First-principles data

Formula; Space group; System; experimental value; Functional; Volume [Å³/atom]
Lu2O3; R3m, no. 160; -; Lu2O3 (I213): volume 14.02 Å³/atom (diffraction); r2SCAN+SOC; 14.1
MoB2; P63/mmc, no. 194; under biaxial strain of +1.5% in the (11-20) plane; unstrained MoB2 (P6/mmm): volume 8.14 Å³/atom (diffraction); DFT (PBE); 9.8
NbVS4; P-6m2, no. 187; -; -; PBE+D3(BJ); 17.6
In7P6As; Imm2; -1.5% uniaxial strain along [001]; -; DFT (PBE); 26.7
ordered Sc0.5Ga0.5N; R-3m, no. 166; -; -; SevenNet-l3i5 (machine-learned potential); 10.7
zinc-blende CdS; F-43m; -; volume 24.81 Å³/atom (diffraction); DFT (r2SCAN); 25.3
HfSnS4; Cmmm, no. 65; under biaxial strain of -0.8% in the (001) plane; -; DFT (PBE); 23.2
HgMnTe2; P-4m2, no. 115; under biaxial strain of +0.75% in the (001) plane; -; DFT (LDA); 31.0
Ba2FeNbO6; P4/mmm, no. 123; non-spin-polarized; -; DFT (PBE); 13.0
MnCoPd3Ni3; P-4m2; -; -; DFT (PBE); 13.1
Ag5HgSbO6; P-31c; -2.4% biaxial strain in the (11-20) plane; -; DFT (PBE); 14.8
W4S5Se3; Pm; Pm order with 40% unlike pairs; -; MACE-MPA-0+D3(BJ) (machine-learned potential); 18.9
Ta2MoCN2; Amm2; -; -; DFT (LDA); 11.0
HfSnO4; P-4m2, no. 115; -; -; vdW-DF-cx; 11.3
ordered Zr0.5Ti0.5S2; P-4m2, no. 115; -; -; DFT (LDA); 18.4
ordered W0.6Mo0.4; C2/m, no. 12; under biaxial strain of -1% in the (010) plane; -; PET-OMAD-S (machine-learned potential); 15.4
TaNb2VO10; Pm, no. 6; +0.75% strain applied along the [100] axis; -; PBE+D3(BJ); 12.4
Sr2TiLaO6; Fm-3m; -; -; DFT (LDA); 14.5
MgZn2O3; P-3m1, no. 164; under biaxial strain of +4.5% in the (0001) plane; -; DFT (PBEsol); 10.2
BaMgGe; F-43m, no. 216; -; BaMgGe (P4/nmm): volume 28.42 Å³/atom (diffraction); vdW-DF-cx; 32.3
ZrMoCN; P3m1, no. 156; -; -; DFT (PBE); 11.7
Li4Rh2CdPb; R3m, no. 160; -; -; MACE-MPA-0 (machine-learned potential); 16.3
MgLaScO4; I4mm, no. 107; under 4 GPa; -; MACE-MPA-0+D3(BJ) (machine-learned potential); 11.9
orthorhombic tridymite (SiO2); C2221, no. 20; -; volume 15.08 Å³/atom (diffraction); non-SCC DFTB (tight binding); 13.9
In2GaAlP4; P-4m2, no. 115; under biaxial strain of -0.5% in the (001) plane; -; DFT (PBEsol); 22.6
HfTi2CN2; P3m1, no. 156; -; -; DFT (r2SCAN); 10.5
InGaSeS; P3m1; -; -; PBE+D3(BJ); 25.3
ordered Mg0.125Zn0.875Se; Pm, no. 6; -; -; SevenNet-l3i5 (machine-learned potential); 24.1
VOCl; Pmmn; -2.4% biaxial strain in the (001) plane; unstrained VOCl (Pmmn): volume 16.44 Å³/atom (diffraction); vdW-DF2; 17.1
Ga6NP3Sb2; P3m1; -; -; DFT (r2SCAN); 21.4
LaZn2; P6/mmm, no. 191; under 4 GPa; LaZn2 (Imma) at ambient pressure: volume 23.00 Å³/atom (diffraction); DFT (PBEsol); 20.2
Ge3C; P-3m1, no. 164; -; -; PET-MAD-S 1.6 (machine-learned potential); 18.7